First-principles data

AgCuBa2F12 (space group C2/m) / SG4 / average volume per atom: 14.3 Å³ per atom
indium (space group Im-3m) / OFR2 / average volume per atom: 26.0 Å³ per atom [experimental value: In (I4/mmm): volume 26.02 Å³/atom (diffraction)]
SnIn (space group P-6m2) / PBEsol / average volume per atom: 26.0 Å³ per atom
Sr2ZnGeN (space group P21/m) / PBEsol / average volume per atom: 22.6 Å³ per atom
ruthenium diboride (space group Pmmn) / r2SCAN / average volume per atom: 9.0 Å³ per atom [experimental value: volume 8.97 Å³/atom (diffraction)]
PtIr2 (space group P-3m1) / PBEsol / average volume per atom: 14.4 Å³ per atom
MoTa3 (space group C2/m) / r2SCAN / average volume per atom: 17.4 Å³ per atom
TaZnF6 (space group Immm) / PBEsol / average volume per atom: 15.9 Å³ per atom